DFT results

Q: What does r2SCAN, for the best-conducting or the mean polarisation give for Au2Li3Sn2 in #115?
A: The energy of the lowest plasmon for the best-conducting or the mean polarisation is 2.81 eV.

Task: estimate the DFT (r2SCAN) result for V2Co3Sn2 in R3m.
Answer: density 8.44 g/cm³, energy above competing phases 40 meV/atom, cohesive energy 4.34 eV/atom and states at Fermi level 0.39 per eV per atom

Q: What does DFT (r2SCAN) give for Bi3Ho8O8Te in #123?
A: The width of the clear window above the lowest plasmon is 0.72 eV, the width of the hyperbolic range of photon energy is 1.70 eV, the chroma C* is 41, the lightness L* is 45, the redness a* is 40 and the yellowness b* is -8.

Task: estimate the r2SCAN+rVV10 result for the (102) face of Au2Cd2Cs in #139.
Answer: work function 2.96 eV

Q: What does DFT (PBEsol) give for GePtTe in #29?
A: The bulk modulus is 125 GPa.

Q: What does DFT (r2SCAN) give for Ti4Nb3Al in Im-3m?
A: The volume is 17.3 Å³/atom.

Task: estimate the DFT (r2SCAN) result for CsFe4Te4 in C2/m.
Answer: magnetic moment 0.00 μB/atom

Q: What does a learned potential, on a structure that the potential relaxed and DFT didn't give for BiGaKNbO6 in #28?
A: The volume by a learned potential, on a structure that it relaxed and DFT didn't is 12.52 Å³ per atom, the formation energy by a learned potential, on a structure that it relaxed and DFT didn't is -2.204 eV per atom and the energy above rivals by a learned potential, on a structure that it relaxed and DFT didn't is 52 meV per atom.

Task: estimate the hybrid DFT (HSE06) result for Nd4O5Se in P-3m1 (remark: 4f levels left out).
Answer: calculated least direct gap 3.68 eV

Q: What does DFT (r2SCAN) give for K2O9U3 in #164 (remark: the magnetic order is undecided)?
A: The magnetic moment is 0.00 μB/atom.

Task: estimate the DFT (r2SCAN) result for the (102) face of Pd3Si2 in #11 (remark: perhaps lowered by a distortion).
Answer: surface energy 1.20 J/m2

Q: What does DFT (r2SCAN) give for Be12SiB6 in P1?
A: The contrast of the reflectance between polarisations at 633 nm is 6 points and the redness a* less yellowness b* is 36.

Q: What does r2SCAN+rVV10 give for the (112) face of Ga2Te3 (gallium(III) telluride) in #122?
A: The surface energy is 0.42 J/m2.

Q: What does DFT (r2SCAN) give for Cu3S3Y in #148?
A: The bulk modulus is 84 GPa.

Experimentally, NaTaO3 (Pnma) has a volume of 11.74 Å³/atom (diffraction).
Task: estimate the DFT (r2SCAN) result for NaTaO3 in R3c.
Answer: volume 11.8 Å³/atom

Q: What does hybrid DFT (HSE06) give for O3PbPo in #33?
A: The calculated band gap is 3.24 eV.

Task: estimate the DD-r2SCANH with spin-orbit coupling result for WO3 in P2/c.
Answer: excess of the least direct gap over the band gap by DD-r2SCANH 0.00 eV

Q: What does DFT (r2SCAN) give for Pb2Pd3O9 in I23?
A: The volume is 13.6 Å³/atom.

Task: estimate the r2SCAN+U result for Cu3O11Ta3Ti in #15.
Answer: density 7.66 g/cm³ and energy above competing phases 37 meV/atom

Q: What does DFT (r2SCAN) give for wurtzite silver bromide?
A: The magnetic moment is 0.00 μB/atom.

Task: estimate the PET-OMAD, anharmonic (SCPH), on a structure that the potential relaxed and DFT didn't result for CdZn(CN2)2 in I212121 (temperature: 300).
Answer: anharmonicity σ, without zero-point motion, at 300 K by SCPH in a learned potential 0.30

Task: estimate the r2SCAN+D4, with independent particles result for Si2Te in #63.
Answer: film's extinction coefficient k at 365 nm 1.22 and film's refractive index n at 365 nm 4.24

Task: estimate the r2SCAN+rVV10 result for As2CdHgP2 in #20.
Answer: shear modulus 23 GPa and Young's modulus 59 GPa

Q: What does DFT (r2SCAN) give for the (211) face of GeMg2Sb4Sn in #82?
A: The surface energy is 0.57 J/m2.